First-principles data

perturbation theory (r2SCAN) run on As2MgTe4 in R-3m, no. 166, temperature: 300, bands: hse06, carriers: electrons, doping: 19 finished: electronic permittivity, as AMSET was given it = 23.6
r²SCAN run on B6BeNi2Y3 in Cmmm, no. 65 finished: net moment = 0.00 μB per atom
rev-vdW-DF2 run on S2Ti in Cmce, no. 64 finished: volume = 19.5 Å³ per atom [measured: S2Ti (C2/m): volume 39.12 Å³/atom (diffraction)]
r2SCAN+rVV10 run on 4H-AlN in P63mc finished: lattice thermal conductivity in its best direction at 300 K by the Boltzmann equation in r2SCAN = 263.35 W/(m K)
HSE06 run on Zn3V2O8 in R-3m finished: volume = 11.1 Å³ per atom
HSE06 run on AgCuO2 in C2/m, no. 12 finished: energy of formation = -0.27 eV per atom
r²SCAN run on Fe3Pt in Immm, no. 71 finished: volume = 12.9 Å³ per atom [measured: Fe3Pt (Pm-3m): volume 14.49 Å³/atom (diffraction)]
r2SCAN+rVV10 run on CdGeRb2Te4(011) surface in Fddd, no. 70 finished: ionization potential = 4.40 eV
r2SCAN+rVV10 run on As4CdMg in F222, no. 22 finished: energy of formation = -0.27 eV per atom
PBEsol run on LiNbGa2 in P4/mmm finished: shear modulus = 77 GPa, Young's modulus = 188 GPa
r²SCAN run on BaMo4O8 in P-1, no. 2 finished: shear modulus = 47 GPa, Young's modulus = 124 GPa
r²SCAN run on MgAlB4 in P6/mmm, (10-13) surface finished: surface energy = 2.24 J/m²